Calculated properties

compound, symmetry, system, method, remark, result, measured
γ-InSe, -, -, CHGNet 0.3.0+D3(BJ) (machine-learned potential), -, cell volume per atom 29.1 Å3/atom, -
HfVAl2, "I4/mmm, No. 139", -, MS2, -, density of electronic states g(E) within roughly 0.2 eV on either side of the Fermi level 0.555 states/eV per atom; Fermi-surface average of v_F 4.234 10⁵ m/s, -
Ge3S5Se, "Cm, No. 8", -, r2SCAN+D3(BJ), -, cell volume per atom 20.3 Å3/atom, -
Ta5NbC2N4, "Amm2, No. 38", -, PBEsol, -, enthalpy of formation -1.01 eV per atom, -
BaLaS2F, P4/nmm, +1% biaxial strain in the (100) plane, PBEsol, without LO-TO splitting, maximum zone-center phonon frequency (no LO-TO splitting) 361 cm^-1, -
Mg5ZnO6, "P-6m2, No. 187", "+2% biaxial strain in the (11-20) plane, other dimensions held", PBEsol, -, E_strained − E_unstrained 7.606 meV per atom; average in-plane stress (tensile positive) 5.598 GPa, -
CdAt2, "R-3m, No. 166", -, AM05, -, calculated E_g^dir 1.482 eV, -
Ta4N3, "I4/mmm, No. 139", -, r2SCAN+SOC, -, enthalpy of formation -1.05 eV per atom, -
VF2Cl2, "P2/c, No. 13", at 1.5 GPa, rVV10, -, softest optical mode frequency at q = 0 (negative if unstable) 58.54 cm^-1, -
ZrNbGa2Sb2, "P4mm, No. 99", -, HSE06, -, softest optical mode frequency at q = 0 (negative if unstable) 79.94 cm^-1, -
BaMgOS, P63mc, -, PBEsol, -, elastic constant C13 42.70 GPa; elastic constant C33 77.68 GPa; elastic constant C44 29.59 GPa; polycrystalline Poisson's ratio ν (Hill average) 0.315; longitudinal sound velocity v_l (polycrystalline) 4.813 km s⁻¹; polycrystalline shear wave velocity 2.504 km s⁻¹, -
CoPdSn2, P-3m1, -, r2SCAN, -, ab-plane electron-phonon resistivity at 300 K 8.601 μΩ-cm; phonon-limited resistivity along the c axis at 300 K 30.50 μΩ-cm; EPC constant λ 0.364; average distance an electron travels between collisions at 300 K 8.761 nm, -
NaAlVO4, "I-4, No. 82", -, HSE06, -, cell volume per atom 14.7 Å3/atom, -
HgGaCl, P3m1, -, LDA (VWN), -, harmonic average of the effective mass of holes over crystal directions 0.573 m₀, -
La2Mn2O3Te2, "I4/mmm, No. 139", -1.6% biaxial strain in the (100) plane, HSE06, without LO-TO splitting, maximum zone-center phonon frequency (no LO-TO splitting) 447 cm^-1, -
Ba2AlVO6, "Fm-3m, No. 225", -, LDA, doubtful: it includes the strain energy of another functional's geometry, enthalpy of formation -3.11 eV per atom, -
Li4SSe, "P4/mmm, No. 123", -, PBEsol, -, enthalpy of formation -1.31 eV per atom, -
hcp In, P63/mmc, -, TM, -, cell volume per atom 25.1 Å3/atom, In (I4/mmm): volume 26.14 Å³/atom (diffraction)
Sr3Al2As4, "C2/c, No. 15", -0.75% biaxial strain in the (100) plane, r2SCAN, -, total (electronic + ionic) dielectric constant 15.2, -
Fe3Ir4Ga, "P4/mmm, No. 123", -, HISS, -, cell volume per atom 13.6 Å3/atom, -
Si3C, "C2/m, No. 12", -, Tersoff (force field), without LO-TO splitting, maximum zone-center phonon frequency (no LO-TO splitting) 1164 cm^-1, -
Ga-III, I4/mmm, -, PBEsol, -, room-temperature resistivity 7.6 μΩ-cm, Ga (Cmce): resistivity 13.7 μΩ cm (273 K)
LaLuS2F2, C2/m, -, HSE06, doubtful: it includes the strain energy of another functional's geometry, "E_mix (ref. LaSF and LuSF, both P63/mmc) 20.84 meV per atom", -
SrLaCu2Sb2, P-3m1, -, PET-MAD-S 1.6 (machine-learned potential), -, cell volume per atom 25.3 Å3/atom, -
CdInGaTe2S2, "P1, No. 1", -, PBEsol, -, softest optical mode frequency at q = 0 (negative if unstable) 55.91 cm^-1, -
CaMgRh2N2, Fmmm, -, HSE06, -, calculated electronic band gap 0.00 eV, -
Rb2ZrClI3Br2, Cm, -, PET-MAD-S 1.6 (machine-learned potential), -, enthalpy of formation -1.84 eV per atom, -
BaSrZrS4, "P2_1/m, No. 11", -, r2SCAN, -, softest optical mode frequency at q = 0 (negative if unstable) -61.30 cm^-1; direction-averaged optical dielectric constant 4.509; n_∞ (orientational average) 2.123, -
Sc3CoAu2, "P4/mmm, No. 123", on the lattice of Sc3CoPd2, PBEsol, -, density of electronic states g(E) within roughly 0.2 eV on either side of the Fermi level 0.758 states/eV per atom, -
Al5PSb4, "I-4, No. 82", +1.2% biaxial strain in the (001) plane, EV93, -, calculated E_g^dir 1.943 eV, -
TiPtNiZn, I-4m2, "-2.25% uniaxial strain along [100], other dimensions held", SevenNet-0 (machine-learned potential), -, E_strained − E_unstrained 4.385 meV per atom; uniaxial stress (tension positive) -4.546 GPa, -
Zr3SeS2, R32, -, r2SCAN, -, D_calc 6.184 g/cc; average nearest-neighbor distance 2.665 angstrom; unit cell dimension a 6.060 angstrom; c-axis length 10.56 angstrom; mean nearest-neighbour (NN) distance of sulfur for a coordination number of 6 2.671 angstrom; mean nearest-neighbour (NN) distance of selenium for a coordination number of 6 2.695 angstrom, -